Computed values

## CuRh<sub>2</sub>Ti (space group Pmmn)
r²SCAN results
reflectivity at 450 nm: 61 %
reflectivity at 550 nm: 59 %
reflectivity at 633 nm: 52 %
reflectivity at 650 nm: 52 %

## Sn<sub>3</sub>As<sub>2</sub>Te<sub>6</sub> (space group P-3)
r²SCAN+rVV10 results
reflectivity at 450 nm: 54 %
reflectivity at 550 nm: 51 %
reflectivity at 633 nm: 49 %
reflectivity at 650 nm: 49 %

## SnGeS<sub>3</sub> (space group P2<sub>1</sub>/c)
HSE06 results
computed electronic band gap: 2.17 eV
observed: band gap = 2.23 eV

## CuPd<sub>2</sub>La<sub>2</sub> (space group C2/m)
r²SCAN results
La 5d partial density of states at the Fermi level per eV per La atom: 0.90
La 4f partial density of states at the Fermi level per eV per La atom: 0.075
Pd 4d partial density of states at the Fermi level per eV per Pd atom: 0.14
Cu 3d partial density of states at the Fermi level per eV per Cu atom: 0.080

## AlIn<sub>2</sub>Pd<sub>8</sub> (space group Immm)
r²SCAN results
interband ε<sub>2</sub> averaged over 800–2500 nm: 38

## C<sub>10</sub>H<sub>15</sub>NO<sub>2</sub>S (space group P2<sub>1</sub>)
r²SCAN+rVV10 results
average Bader charge of C: 0.05 e
average Bader charge of H: 0.04 e
average Bader charge of O: -1.38 e
average Bader charge of N: -1.36 e
average Bader charge of S: 2.96 e

## UTl<sub>4</sub>O<sub>5</sub> (space group I4/m)
r²SCAN results
elastic constant C<sub>16</sub>: -0.7 GPa

## CuMgCa (space group Cmcm)
r²SCAN results
volume per atom: 22.8 Å^3/atom

## Rh<sub>5</sub>HfP (space group P4/mmm)
r²SCAN results
remark: metallic, and in good metals electrons carry most of the heat
ratio of bulk modulus to shear modulus: 2.20
longitudinal sound velocity: 5.73 km/s
shear wave velocity: 3.05 km/s
Debye sound velocity v<sub>D</sub>: 3.40 km/s
Debye temp.: 415 K
glass limit of κ<sub>lat</sub>: 1.1 W/m-K

## Pt<sub>2</sub>Fe (space group Cmcm)
r²SCAN results
Fe local moment: 3.41 μ_B

## MnPt2Zn (space group Pmmm)
r²SCAN results
computed E<sub>g</sub> (with SOC): 0.00 eV

## Pd<sub>3</sub>La<sub>2</sub>Si<sub>3</sub> (space group Pmmn)
r²SCAN results
minimum Si–Si interatomic distance: 2.41 Å
minimum Pd–Si interatomic distance: 2.45 Å
minimum La–Pd interatomic distance: 3.24 Å
minimum La–Si interatomic distance: 3.24 Å

## MgTeO<sub>4</sub> (space group Cmmm)
r²SCAN results
electron DOS effective mass: 0.34 m_0
conduction band effective density of states N<sub>c</sub> at room temperature: 4.9e+18 cm⁻³
CB1–CB2 separation: 2.56 eV
hole eff. mass: 1.7 m_0
density-of-states mass m<sub>d</sub>* for holes: 1.7 m_0
valence-band effective DOS at room temperature: 5.3e+19 cm⁻³

## K2Li2PaSe4 (space group C2/m)
r²SCAN+rVV10 results
magnetic moment per atom: 0.00 μB per atom

## Mg2NiGa2 (space group C2/m)
r²SCAN results
average Bader charge of Mg: 1.56 e
average Bader charge of Ni: -1.12 e
average Bader charge of Ga: -1.00 e

## Cr<sub>32</sub>N<sub>3</sub> (space group P2/m)
r²SCAN results
volume per atom: 12.4 Å^3/atom